Q: What does r²SCAN give for Ca9Ag18Cd2Ga16 in I4mm (close pair)?
A: The a-axis lattice constant is 13.20 Å, the cell parameter along the c axis is 10.78 Å and the closest separation of the Cd atom pair is 2.728 Å.

Q: What does LDA give for tetragonal GaAu2CaGe in P4/nmm, No. 129?
A: The density of electronic states g(E) within roughly 0.4 eV on either side of the Fermi level is 0.410 states/eV per atom.

Q: What does SOGGA11-X give for the point defect F(i)^{0} in monoclinic OsCs2O2F4 in C2/m, No. 12 (supercell of 36 atoms) (remark: doubtful)?
A: The computed largest energy gap near the Fermi level is 2.185 eV.

Q: What does HSE06 give for a (001) slab of cubic PtEuGe in P2_13, No. 198 (12.9 Å thick layer)?
A: The total magnetic moment per atom is 2.4 μ_B/atom.

Task: estimate the rVV10 result for monoclinic Sn3Zr2Se10 in C2/m, No. 12 (remark: without LO-TO splitting).
Answer: highest phonon wavenumber at q = 0 (without LO–TO splitting) 233 1/cm

Q: What does r²SCAN give for orthorhombic Al2Cu2PtPd3 in Fmm2, No. 42?
A: The B0 is 184 GPa.

Q: What does r²SCAN give for the (010) surface of WCo5Pt6 in Cmmm (17.0 Å film)?
A: The total magnetic moment per atom is 0.9 μ_B/atom.

Task: estimate the HSE06 result for a (001) slab of monoclinic InCsBr2 in C2/c, No. 15 (10.0 Å thick layer).
Answer: ionisation energy 4.7 eV

Task: estimate the PBEsol result for a (110) slab of cubic CoMoVTi in F-43m, No. 216 (6.3 Å thick layer).
Answer: density of electronic states g(E) within roughly 0.2 eV on either side of the Fermi level 1.130 states/eV per atom

Task: estimate the r²SCAN result for the point defect Se(As) (site 5 of 6) in monoclinic Ga4PAs3 in Pm, No. 6 (sublattice concentration 1/12) (remark: doubtful).
Answer: substitutional energy 0.7 eV

Q: What does LDA give for a (101) slab of tetragonal Al3Ni2Rh in P4/mmm, No. 123 (13.8 Å thick layer)?
A: The density of electronic states g(E) within roughly 0.2 eV on either side of the Fermi level is 0.444 states/eV per atom.

Task: estimate the vdW-DF2 result for a (11-20) slab of rhombohedral LuLiTe2 in R-3m, No. 166 (10.5 Å thick layer).
Answer: ionisation energy 4.8 eV

Q: What does LDA give for the point defect v(O)^{0} (next to 1 Mg and 3 Zn) in tetragonal ZnMgO2 in P-42_1m, No. 113 (supercell of 32 atoms)?
A: The computed largest energy gap near the Fermi level is 1.693 eV and the computed energy gap between occupied and unoccupied states is 1.693 eV.
As measured, ZnMgO2 (alloy, P63mc) has a band gap of 4.5 eV (film).

Q: What does r²SCAN give for the point defect Te(S) (site 1 of 3) in trigonal Zn4Cd2S3Se3 in P3m1, No. 156 (sublattice concentration 1/12)?
A: The substitutional energy is 0.7 eV.

Task: estimate the TM result for the point defect Ru(Co) in tetragonal Al5Co2Ti in I4/mmm, No. 139 (sublattice concentration 1/8) (remark: doubtful: it includes the strain energy of another functional's geometry).
Answer: substitutional energy 0.1 eV

Q: What does HSE06 give for Ca2AgZn5 in P21/m?
A: The density of electronic states g(E) within roughly 0.4 eV on either side of the Fermi level is 0.391 states/eV per atom.

Task: estimate the LDA result for a (100) slab of tetragonal MnCaAsH in P4/nmm, No. 129 (5.7 Å thick layer).
Answer: density of electronic states g(E) within roughly 0.2 eV on either side of the Fermi level 0.452 states/eV per atom, spin polarization P close to the Fermi level -25.25 % and max. atomic spin moment ms 3.241 Bohr magnetons

Task: estimate the HSE06 result for the point defect Al(Ga) (next to 1 Ga and 3 Se) in a sheet of Ga3TeSeS (sublattice concentration 1/18) (remark: doubtful).
Answer: conduction band minimum below the vacuum level 3.4 eV

Q: What does PET-OMat-S (machine-learned potential) give for the point defect Zr(I)^{0} (site 2 of 2) in trigonal RuZrI6 in P31m, No. 157 (24-site supercell, all Δμ = 0 relative to the elemental phases) (remark: doubtful: it includes the strain energy of another functional's geometry)?
A: The defect formation enthalpy ΔHf is 2.6 eV.

Task: estimate the r2SCAN+SOC result for tetragonal RhRuZr4 in P4/mmm, No. 123.
Answer: density of electronic states g(E) within roughly 0.2 eV on either side of the Fermi level 0.740 states/eV per atom

Task: estimate the PBEsol result for Rb2LiVO4 in Cmc21.
Answer: computed largest energy gap near the Fermi level 3.990 eV and computed energy gap between occupied and unoccupied states 3.990 eV
Experimentally, Rb2LiVO4 (Cmc21) has a band gap of 3.8 eV (orthorhombic Cmc21, powder, UV-vis-NIR diffuse reflectance).

Q: What does r2SCAN+rVV10 give for a (110) slab of tetragonal Pd4P in I4_1/a, No. 88 (7.2 Å thick layer)?
A: The computed bandgap energy is 0.0 eV.

Task: estimate the r2SCAN+D3(BJ) result for TiSn3S4Se4 in Pm.
Answer: computed energy gap between occupied and unoccupied states 0.000 eV

Q: What does vdW-DF2 give for the point defect Cr(Mo) (next to 3 S and 3 Se) in orthorhombic Mo3WS4Se4 in Imm2, No. 44 (sublattice concentration 1/6)?
A: The computed largest energy gap near the Fermi level is 0.496 eV and the computed energy gap between occupied and unoccupied states is 0.496 eV.

Task: estimate the LDA result for the point defect v(Ga)^{0} (site 2 of 4) in triclinic Al3Ga7 in P-1, No. 2 (supercell of 30 atoms).
Answer: density of electronic states g(E) within roughly 0.4 eV on either side of the Fermi level 0.396 states/eV per atom

Q: What does LDA give for Ti substituting for Ta in Ta4AlGe in P4/mcc (1 in 16)?
A: The density of electronic states g(E) within roughly 0.4 eV on either side of the Fermi level is 0.622 states/eV per atom.

Q: What does GAM give for the point defect P(Ge) (next to 4 Si) in tetragonal SnSiGe2 in P-4m2, No. 115 (sublattice concentration 1/16) (remark: doubtful)?
A: The substitutional energy is 0.6 eV.

Q: What does PBEsol give for the point defect Zr(Ba) in rhombohedral TaBiBa2O6 (sublattice concentration 1/6)?
A: The substitutional energy is 1.5 eV.

Q: What does r²SCAN give for a neutral Ag-on-Te antisite in Pd4Ag3Te in I4/mmm (32-atom cell)?
A: The avg. 1NN radial relaxation around the defect (+ outward, − inward) is 0.022 Å and the maximum host-atom displacement is 0.166 Å.

Q: What does rev-vdW-DF2 give for monoclinic Ge2BiSb3Te8 in Pm, No. 6 (remark: doubtful: the gap is so narrow that the bands may be inverted)?
A: The CBM effective mass is 0.09 m_e.

Q: What does PBEsol give for the point defect v(Ga)^{0} (7-fold site) in triclinic Ga11PdCa in P-1, No. 2 (supercell of 26 atoms)?
A: The density of electronic states g(E) within roughly 0.4 eV on either side of the Fermi level is 0.372 states/eV per atom.

Q: What does r²SCAN give for tetragonal CuFe2ScZr2 in I4mm, No. 107?
A: The mixing energy relative to Sc3Fe2Cu and Zr3Fe2Cu in the P4/mmm structure is -21.50 meV/atom.